Calculated properties

formula & space group & case & functional & remark & result & measured \\
\hline
LaSbO4 & P21/c & - & r2SCAN+rVV10 & - & volume 14 Å³ per atom & - \\
C5OZr6 & C2/m & - & DFT-r2SCAN & - & shear modulus 173 GPa; Young's modulus 414 GPa & - \\
1T-Se2Ti & P-3m1 & - & optB88-vdW & - & formation energy -1.2 eV per atom & - \\
ordered AlSb0.5P0.5 & P-4m2 & - & DFT-HSE06 & - & computed least direct gap 1.23 eV; computed band gap with spin-orbit coupling 1.05 eV & - \\
PbS & Cmcm & Ge at an interstitial site (Ge_i) & r2SCAN+rVV10, against HSE06's band edges & - & defect's donor level, below the conduction-band bottom 0.19 eV; defect's deepest level, from the nearer band edge 0.73 eV & - \\
Hg3Rh2Sc3 (11-21) surface & P-62m & - & the study of adsorption in HSE06 (starting from r2SCAN's structures) & on one of two sides that nearly tie & adsorption energy of O by HSE06 -1.67 eV & - \\
As32CGa16Mg8Si7 & I-42m & - & r2SCANh & - & net magnetic moment 0.0 μB per atom & - \\
sillenite-type Bi12O20Si & - & - & DFT-r2SCAN & - & volume 16 Å³ per atom & volume 15.63 Å³/atom (diffraction) \\
CaTi2Ir2 & I4/mmm & - & DFT-r2SCAN & - & density 8.92 g/cm³; energy above competing phases -27 meV/atom; cohesive energy 5.93 eV/atom; states at Fermi level 0.80 per eV per atom & - \\
ordered Ga0.5Al0.5PO4 & P3_221 & - & r2SCAN, with faces that a learned potential relaxed and DFT didn't & - & formation energy of a 5 nm particle, from slabs that a learned potential relaxed and DFT didn't -2.467 eV per atom & - \\
Li2MnS4Si (211) surface & I-4 & - & DFT-r2SCAN & - & surface energy 0.6 J/m² & - \\
Sr3ScCrO6 & R-3c & - & DFT-r2SCAN & - & formation energy -3.1 eV per atom & - \\
MgCd2ZnSe4 & I-4 & - & r2SCANh & - & computed band gap 2.3 eV & - \\
CuLaSe2 & P2_1/c & - & DFT-HSE06 & - & computed least direct gap 1.70 eV; computed band gap with spin-orbit coupling 1.63 eV & - \\
AuBr5Cs2 & I4mm & - & DFT-HSE06 & - & computed band gap 1.5 eV & - \\
GeRb3Se3 & C2/c & - & DD-RSH-CAM with spin-orbit coupling & - & computed band gap 3.7 eV & - \\
Zr2Nb2C3 & C2/m & (001) surface & DFT-r2SCAN & - & work function 3.6 eV & - \\
AgHgY2 (110) surface & Fm-3m & - & DFT-r2SCAN & - & surface energy 1.0 J/m² & - \\
In2Te & P-3m1 & N at an interstitial site (N_i) & r2SCAN+rVV10 & - & binding energy of one added N atom -0.84 eV; volume that one added N atom takes up 9.3 Å³; change of the cell's net moment with one N atom added 0.00 μB & - \\
InS & I4/mmm & Mg at an interstitial site (Mg_i) & the study of a defect (r2SCAN, against HSE06's band edges) & - & defect's formation energy in mid-gap, under the growth that favours it 1.55 eV; interstitial's formation energy in mid-gap, from its element -0.71 eV & - \\
Ag2CdSnS4 & I-42m & - & DFT-HSE06 & - & computed least direct gap 1.31 eV & - \\
ilmenite-type MgO3Sn & R-3 & - & r2SCANh & - & computed least direct gap 4.69 eV; computed band gap with spin-orbit coupling 4.49 eV; density 5.67 g/cm³; energy above competing phases 11 meV/atom & MgO3Sn (phase not stated): optical gap 3.38 eV (film, direct allowed, spray-deposited from 1:1 Mg:Sn solution, annealed at 500 C, Tauc plot) \\
Al2AsCuSe2 & I-4m2 & - & DFT-r2SCAN & - & shear modulus 35 GPa; Young's modulus 90 GPa & - \\
NiAs-type MnSb & P63/mmc & - & DFT-r2SCAN & - & shear modulus 34 GPa; Young's modulus 84 GPa & - \\